Computed values

Q: What does DFT-HSE06 give for Pd substituting for Ag (next to 10 Ag and 2 Pt) in PtAg8 (space group I4/mmm) (1 in 24)?
A: The electronic density of states near the Fermi level (within about 0.4 eV) is 0.216 states/eV per atom.

Task: estimate the HISS+SOC result for a neutral Ge vacancy in GeSi3VW (space group No. 38) (periodic cell with 36 atoms).
Answer: electronic density of states near the Fermi level (within about 0.4 eV) 0.307 states/eV per atom

Task: estimate the DFT-r2SCAN result for NaLaHf2O6 (space group Imm2).
Answer: calculated widest gap in the density of states around EF 4.698 eV and calculated gap between the highest occupied and lowest unoccupied levels 4.698 eV

Q: What does DFT-PBEsol give for substitutional P on the Se site in a sheet of S4Se2Sn3 (x_P = 16.7%) (remark: doubtful)?
A: The work function φ is 6.09 eV.

Q: What does PBEsol+DMFT give for substitutional Ta on the Ti site in GeMn2Ti (space group No. 225) (1/8 substitution)?
A: The maximum PM-phase persistent d-shell moment is 1.401 μB and the instantaneous d-shell moment (maximum over sites) is 2.401 μB.

Task: estimate the DFT-r2SCAN result for Ga2GeMg3O8 (space group No. 8).
Answer: unit-cell parameter a 16.86 Å, length of lattice vector b 3.172 Å and lattice parameter c 5.607 Å

Task: estimate the rVV10 result for Se substituting for S (next to 1 Cr and 2 Sb) in Sb2CrS6 (space group P-1) (1 in 24).
Answer: substitutional energy 0.34 eV

Q: What does PBEsol+DMFT give for CoCuTi2 (space group No. 99)?
A: The maximum PM-phase persistent d-shell moment is 0.490 μB and the instantaneous d-shell moment (maximum over sites) is 1.669 μB.

Q: What does DFT-HSE06 give for substitutional Ge on the Al site (next to 6 Al, 4 Co, 2 Ni and 2 Ru) in Al6Co3NiRu2 (space group No. 47) (1/12 substitution) (remark: doubtful: it includes the strain energy of another functional's geometry)?
A: The substitutional energy is 0.93 eV.

Task: estimate the HSE12s result for AgZn4 (space group No. 12).
Answer: electronic density of states near the Fermi level (within about 0.2 eV) 0.241 states/eV per atom

Q: What does DFT-r2SCAN give for substitutional Co on the Ni site (site 1 of 2) in Al4Ni3Rh (space group No. 123) (1/12 substitution)?
A: The unit-cell parameter a is 5.784 Å, the lattice parameter c is 2.902 Å, the average distance from the impurity site to the 8 nearest atoms is 2.461 Å and the relative change in volume per atom is -0.219 %.

Q: What does TPSS give for a neutral Ga vacancy (site 1 of 5) in InGa5P4As2 (space group Pm) (24-atom cell)?
A: The calculated widest gap in the density of states around EF is 0.863 eV and the calculated gap between the highest occupied and lowest unoccupied levels is 0.000 eV.

Task: estimate the DFT-PBEsol result for neutral antisite Ga on the As sublattice (next to 1 Ga and 5 In) in As2Ga3In4Sb5 (space group No. 1) (periodic cell with 28 atoms).
Answer: average nearest-neighbor outward relaxation at the defect site 0.070 Å and max. displacement of host atoms 0.200 Å

Task: estimate the DFT-r2SCAN result for a neutral O vacancy (next to 1 In and 3 Rh) in InLiO8Rh4 (space group No. 216) (periodic cell with 28 atoms).
Answer: calculated widest gap in the density of states around EF 0.724 eV and calculated gap between the highest occupied and lowest unoccupied levels 0.724 eV

Task: estimate the DFT-HSE06 result for As4Ga4In3P3 (space group No. 8).
Answer: calculated widest gap in the density of states around EF 0.677 eV and calculated gap between the highest occupied and lowest unoccupied levels 0.677 eV

Q: What does r2SCAN+D3(BJ) give for Al4GaInSe3Te3 (space group No. 8)?
A: The mean separation ⟨d⟩ between gallium and its 4 closest neighbors is 2.549 Å and the mean separation ⟨d⟩ between aluminum and its 4 closest neighbors is 2.554 Å.

Task: estimate the DFT-HSE06 result for substitutional Te on the S site (5-fold site) in ClMnS2Sb (space group No. 62) (1/16 substitution) (remark: not the ground state).
Answer: calculated widest gap in the density of states around EF 1.982 eV, calculated gap between the highest occupied and lowest unoccupied levels 1.982 eV, total magnetic moment per cell 40 μB and largest single-site spin moment (m_max) 4.574 μB

Q: What does PET-OMAD-S (machine-learned potential) give for Ir2La2Pt4Zn (space group No. 12)?
A: The B0 is 153 GPa.

Q: What does DFT-PBEsol give for a (100)-oriented Ni6PtZn2 surface (space group No. 12) (t_film = 7.6 Å)?
A: The electronic density of states near the Fermi level (within about 0.2 eV) is 1.269 states/eV per atom, the near-EF spin polarization is -63.76 % and the largest single-site spin moment (m_max) is 0.673 μB.

Experiment gives O2Ti (I41/amd) a formation enthalpy of -939.7 kJ/mol (anatase, 298 K).
Task: estimate the DFT-r2SCAN result for anatase O2Ti.
Answer: formation energy from the elements -3.37 eV atom⁻¹

Q: What does r2SCAN+D3(BJ) give for substitutional P on the O site in CaCuO2 (space group No. 123) (1/16 substitution)?
A: The electronic density of states near the Fermi level (within about 0.4 eV) is 0.280 states/eV per atom.

Task: estimate the DFT-r2SCAN result for a (11-20)-oriented AuBiSr surface (space group No. 186) (t_film = 12.1 Å).
Answer: work function φ 3.57 eV

Q: What does N12 give for NbPt9Zn2 (space group No. 123)?
A: The electronic density of states near the Fermi level (within about 0.4 eV) is 0.638 states/eV per atom.

Task: estimate the EV93 result for substitutional I on the Te site in Cd5S2Se2Te (space group No. 8) (1/4 substitution).
Answer: calculated widest gap in the density of states around EF 1.169 eV and calculated gap between the highest occupied and lowest unoccupied levels 0.000 eV

Q: What does r2SCAN+SOC give for a (110)-oriented half-Heusler AsHfRh surface (t_film = 8.5 Å)?
A: The work function φ is 3.90 eV.

When CoO3Tb (Pnma) is measured, the volume is 10.42 Å³/atom (diffraction).
Q: What does DFT-PBEsol give for CoO3Tb (space group No. 62)?
A: The atomic volume is 10.2 Å^3/atom.

Task: estimate the DFT-r2SCAN result for a neutral Hf-on-Ni antisite (site 2 of 3) in CaHf2Ni9 (space group R-3m) (36-atom cell, from the pure elements).
Answer: E_form -0.61 eV

Q: What does DFT-HSE06 give for NiO6Sr2Ta (space group No. 87)?
A: The electronic density of states near the Fermi level (within about 0.4 eV) is 0.023 states/eV per atom, the near-EF spin polarization is 99.82 % and the largest single-site spin moment (m_max) is 0.941 μB.

Q: What does DFT-r2SCAN give for a neutral Ba vacancy in AgBaI3 (space group No. 12) (periodic cell with 30 atoms) (remark: doubtful: the moment doesn't fit the electron count, so bands are partly filled on this k-mesh)?
A: The total magnetic moment per cell is 1.258 μB and the largest single-site spin moment (m_max) is 0.223 μB.

Q: What does optPBE-vdW give for a neutral Zr vacancy in LaTe3Zr (space group No. 12) (30 atoms per supercell, pure elements as reference) (remark: doubtful: it includes the strain energy of another functional's geometry)?
A: The E_form is 1.87 eV.

Task: estimate the HSE06+D3 result for In2Te2S3 (space group C2/m) (remark: doubtful: the cell and its end members may not have kept one structure).
Answer: ΔE_mix vs. C2/m In2Te5 and C2/m In2S5 -27.28 meV atom⁻¹

Q: What does DFT-r2SCAN give for a (010)-oriented RuSiY surface (space group No. 62) (t_film = 8.6 Å)?
A: The average nearest-neighbor distance is 2.551 Å, the geometric slab thickness excluding atomic radii is 6.611 Å and the minimum distance between any two atoms is 2.394 Å.